Calculations on PSSe (#12) with vdW-DF-C09 yield an electron effective mass of 0.20 electron masses. Calculations on Al3GaNSb3 (#8) with PBEsol yield a mean distance from the N site to its 4 nearest neighbours of 2.054 Å. Calculations on ordered Sn0.5Ge0.5Se (#99) with LDA yield a volume of 23.7 Å³ per atom. Calculations on ordered AlP0.5As0.5 (#160) (+3% biaxial strain in the (0001) plane) with GW (G0W0@PBEsol) yield a calculated band gap of 1.92 eV. Calculations on ordered InTe0.5Se0.5 (#160) with GW (G0W0@PBE) (remark: doubtful: the result may have an error that comes from the set-up or the analysis) yield a calculated band gap of 0.16 eV. Calculations on cubic calcium titanate (#221) with PET-OMat-S+D3(BJ) (machine-learned potential) yield a lowest optical phonon at the zone centre (negative if imaginary) of -130.1 cm⁻¹. Calculations on RuO4 (C2/c) with r²SCAN+rVV10 yield a volume of 14.2 Å³ per atom. With PBEsol, we obtain for Be2SSeTe2Zn2 (#156) a hole mass (harmonic mean over directions) of 0.296 m_e. With revPBE, we obtain for Mg2PbSi (P63/mmc) (remark: without LO-TO splitting) a highest zone-center phonon of 219 cm⁻¹. Calculations on SnHfSiO6 (P1) (on the lattice of GeHfSiO6) with PBEsol yield a calculated band gap of 3.33 eV. Calculations on B2 CoFe with PBE yield a volume of 11.5 Å³ per atom. Experimentally, CoFe (Pm-3m) has a volume of 11.66 Å³/atom (diffraction). With rev-vdW-DF2, we obtain for beta-tin selenide a formation energy of -0.47 eV per atom. When it is measured, the formation enthalpy is -94.5 kJ/mol (β, 298 K). Calculations on NaSb (P21/c) (+3% uniaxial strain along [100]) with PBE yield a volume of 30.7 Å³ per atom. In the lab, unstrained NaSb (P21/c) shows a volume of 29.80 Å³/atom (diffraction). Calculations on Na3As-type potassium arsenide with LDA yield an elastic constant C33 of 36.61 GPa, an elastic constant C44 of 5.95 GPa, a Poisson's ratio (Hill average) of 0.286, a longitudinal speed of sound in a polycrystal of 3.411 km/s, a transverse speed of sound in a polycrystal of 1.866 km/s and an elastic Debye temperature of 191.2 K. Calculations on Mo2ReS8W (#156) (+2.25% biaxial strain in the (0001) plane) with PBE+D3(BJ) yield a density of states within about 0.4 eV of the Fermi level of 0.267 states/eV per atom, a spin polarisation near the Fermi level of 17.20 %, a largest spin moment on one atom of 0.381 μB, an energy relative to the unstrained cell of 9.638 meV/atom and a mean in-plane stress, positive in tension of 4.337 GPa. With optB88-vdW+U, we obtain for Cd2SSeTe2Zn2 (#156) (on the lattice of Hg2Zn2SeSTe2) a hole mass (harmonic mean over directions) of 0.195 m_e. Calculations on ordered Ge0.9Si0.1 (#160) with PBE (remark: doubtful: it includes the strain energy of another functional's geometry) yield a formation energy of 0.03 eV per atom. Calculations on stannite-type CZTSe (+0.8% uniaxial strain along [100]) with PET-MAD-S 1.6+D3(BJ) (machine-learned potential) yield an energy relative to the unstrained cell of 0.194 meV/atom and a uniaxial stress, positive in tension of 0.331 GPa. With HSE06, we obtain for a sheet of GeBiSbTe4 (-2% uniaxial strain in its plane, at right angles to a shortest lattice vector) a calculated smallest direct gap of 0.803 eV. With PET-OMat-S (machine-learned potential), we obtain for chromium phosphide (CrP) (#194) (started as NiAs type) a shear modulus (Hill average) of 136.7 GPa, a Young's modulus (Hill average) of 327.5 GPa and an energy relative to the Pnma structure of 54.36 meV/atom. Calculations on HgSiBi2 (P3m1) with PBEsol yield a lattice constant a of 4.555 Å, a lattice constant c of 7.548 Å, a density of 7.919 g/cm³, a mean distance to the nearest neighbour of 2.737 Å, a shortest distance from Hg to its first shell of neighbours of 2.803 Å and a longest distance from Hg to its first shell of neighbours of 2.918 Å. Calculations on AuCu5Sn2 (#38) (+1% biaxial strain in the (010) plane, other dimensions held) with PBEsol yield a mean distance to the nearest neighbour of 2.643 Å, a shortest distance from Cu to its first shell of neighbours of 2.575 Å and a longest distance from Cu to its first shell of neighbours of 3.118 Å. With rSCAN, we obtain for copper (Cu) (#225) a density of states within about 0.2 eV of the Fermi level of 0.282 states/eV per atom and a mean Fermi velocity of 11.57 10⁵ m/s. With PBE+D3, we obtain for ordered In0.8Al0.2As (#119) (-1.6% uniaxial strain along [100]) a calculated band gap of 0.00 eV.